[HSE12] cubic barium silicide (BaSi2) in P4_332, No. 212: theoretical minimum direct energy gap = 0.524 eV [experimental value: BaSi2 (Pnma): smallest direct gap 1.39 eV (film, 500 nm, 295 K, direct absorption edge from photocurrent spectrum)]
[PBEsol] monoclinic ordered LaAl0.5In1.5Te3 in Cm, No. 8: volume per atom = 32.7 A^3/atom
[N12-SX] tetragonal As1 Ca2 Mg1 N1 in P4/mmm, No. 123: volume per atom = 18.9 A^3/atom
[EAM (force field)] orthorhombic Pt5 Ta1 in Cmmm, No. 65, under 2 GPa: volume per atom = 15.4 A^3/atom
[r2SCAN+D3(BJ)] trigonal Se in P3121, +1.12% shear strain between [0001] and [1-100] (remark: doubtful: two programs disagree under rev-vdW-DF2): average nearest-neighbor distance = 2.383 angstrom, minimum distance from Se to its nearest neighbors = 2.383 angstrom, d_max from Se to its first coordination shell = 2.384 angstrom
[r²SCAN] tetragonal Ge1 Ru2 Si1 Y1 in I4mm, No. 107: bulk resistivity × MFP, c direction = 10.47 10⁻¹⁶ Ω m²
[r²SCAN] tetragonal ordered Cs0.5K1.5Te in P-4m2, No. 115 (remark: without LO-TO splitting): highest Γ-point phonon frequency = 123 cm^-1
[PBEsol] delafossite YCuO2 in R-3m, No. 166 (remark: doubtful): κph ∥ c at 300 K = 17.65 W/m-K
[HSE06] tetragonal Hg2 Se2 Te1 Zn1 in I-4m2, No. 119: theoretical Eg = 0.30 eV
[r²SCAN] trigonal Hf1 O1 Ti1 in P3m1, No. 156: ρ = 9.747 g/cm^3, average nearest-neighbor distance = 2.214 angstrom, a-axis length = 3.091 angstrom, cell parameter along the c axis = 4.989 angstrom, average distance from the Ti site to its 3 nearest neighbors = 2.184 angstrom
[HSE06] tetragonal SiS2 in I-42d, +2.25% uniaxial strain along [110]: theoretical Eg = 4.30 eV
[PBEsol] tetragonal Os1 Tl2 in I4/mmm, No. 139: theoretical Eg = 0.00 eV
[LDA] cubic Hf1 Ir1 Mg1 Tl1 in F-43m, No. 216: polycrystalline shear modulus in the Voigt-Reuss-Hill approximation = 31.43 GPa, polycrystalline Young's modulus (Hill) = 88.60 GPa, elastic constant C11 = 167.0 GPa, elastic constant C12 = 160.6 GPa, elastic constant C44 = 89.86 GPa
[QSGW] 4H-germanium (remark: doubtful): theoretical minimum direct energy gap = 0.860 eV
[PBEsol] orthorhombic S1 Te1 Tl1 in Cmcm, No. 63, under 4.5 GPa: volume per atom = 24.1 A^3/atom
[r2SCAN+D3(BJ)] monoclinic Br2 I1 Sc1 in C2/m, No. 12, under 2 GPa: ρ = 4.595 g/cm^3, average nearest-neighbor distance = 2.675 angstrom, average distance from the Sc site to its 2 nearest neighbors = 2.618 angstrom
[r²SCAN] monoclinic ordered Mg1.5Cd0.5OS in C2, No. 5 (remark: without LO-TO splitting): highest Γ-point phonon frequency = 526 cm^-1
[PBEsol] TaMoAsP in Imm2, on the lattice of TaNbAsP: electron-phonon mass enhancement parameter λ = 0.312, 300 K electron mean free path = 7.750 nm
[GW (G₀W₀@HSE06)] rhombohedral ordered Al0.2Ga0.8P0.2As0.8 in R3m, No. 160, under 2 GPa: theoretical minimum direct energy gap = 2.183 eV
[HSE06] chalcopyrite zinc tin nitride in I-42d, No. 122, ε = +2% along [001], all other strain components zero: theoretical Eg = 1.08 eV
[HSE06] monoclinic S2 Sc3 Te2 in C2/m, No. 12: ΔEf = -1.78 eV atom⁻¹
[HISS] hexagonal Bi1 P1 Sc2 in P6_3/mmc, No. 194, under 2 GPa: min. optical phonon freq. at Γ (imag. as negative) = 64.24 cm^-1
[r²SCAN] cubic Ca6 Se8 Zr1 in Fm-3m, No. 225, (001) plane strained biaxially by -0.75%: min. optical phonon freq. at Γ (imag. as negative) = 77.56 cm^-1
[HSE06] hexagonal zinc monosulfide, (10-10)-plane biaxial strain: +2%, cell clamped out of plane: theoretical Eg = 3.04 eV [experimental value: unstrained ZnS (2H, P63mc): band gap 3.91 eV (2 K, gap at Gamma)]
[rSCAN] rhombohedral B6 Nb2 Ta1 in R-3m, No. 166: theoretical Eg = 0.00 eV
[SevenNet-l3i5 (machine-learned potential)] tetragonal Ag1 Au1 In4 in P4/mmm, No. 123: volume per atom = 25.3 A^3/atom
[vdW-DF-cx] trigonal strontium zincate (SrZnO2) in P3_121, No. 152: ΔEf = -2.42 eV atom⁻¹
[r2SCAN+SOC] cubic Mn1 Nb1 in Pm-3m, No. 221: density of electronic states g(E) within roughly 0.2 eV on either side of the Fermi level = 0.300 states/eV per atom
[MS0] trigonal N4 Ru3 W1 in P3m1, No. 156, in the WMo3N4 lattice: density of electronic states g(E) within roughly 0.2 eV on either side of the Fermi level = 0.584 states/eV per atom
[r2SCAN+D3(BJ)] rhombohedral Pt1 Te1 in R-3m, No. 166, (0001) plane strained biaxially by -0.8% (remark: without LO-TO splitting): highest Γ-point phonon frequency = 180 cm^-1 [experimental value: Pt1 Te1 (R-3m): highest zone-centre phonon 185.1 cm⁻¹ (film, Raman)]
[r²SCAN] cubic Ir1 Si1 Ta1 in F-43m, No. 216: conduction-band effective mass = 0.27 m_e
[HSE06] orthorhombic Bi6 Ca4 O13 in Amm2, No. 38, under 10 GPa (remark: without LO-TO splitting): highest Γ-point phonon frequency = 731 cm^-1